ordered In₀.₆Ga₀.₄P (space group I4̄m2), (100) surface plane, 8.0 Å film
functional: sX-LDA
calculated bandgap energy: 1.51 eV

MgV2Rh3 (space group P4/mmm), (110) surface, 8.0 Å film
functional: DFT-PBEsol
calculated bandgap energy: 0.00 eV

scheelite yttrium niobate, (001) surface plane, 5.4 Å film
functional: HSE12
calculated bandgap energy: 6.42 eV
experiment: bulk YNbO4 (C2/c): band gap 4.4 eV (transmittance)

ordered AlTeBr₀.₂₅Cl₀.₂₅I₀.₅ (space group P1)
functional: HSE06+D3
calculated bandgap energy: 2.69 eV

CuAlSTe (space group Cc)
functional: RS-DDH
calculated bandgap energy: 2.33 eV

Pt2Au (space group P-3m1), (0001) surface, 13.9 Å film
functional: DFT-HSE06
calculated bandgap energy: 0.00 eV

Sn2BiSbSe4S (space group Cm)
functional: DFT-HSE06
calculated bandgap energy: 0.00 eV

ordered Hf₀.₄Zr₀.₆S₀.₂Se₁.₈ (space group Cm)
functional: HSE06+D3(BJ)
calculated bandgap energy: 1.04 eV

Sr2Bi3 (space group Pnna), (001) surface, 9.9 Å film
functional: HSEsol
calculated bandgap energy: 0.00 eV

ScAuAg (space group P4/mmm)
functional: DFT-HSE06
calculated bandgap energy: 0.00 eV

Sc₂TiZn₃ (space group P4/mmm), (110) surface plane, 4.6 Å film
functional: DFT-HSE06
calculated bandgap energy: 0.00 eV

Co₂Ni₄CuPt₃ (space group C2)
functional: DFT-r2SCAN
calculated bandgap energy: 0.00 eV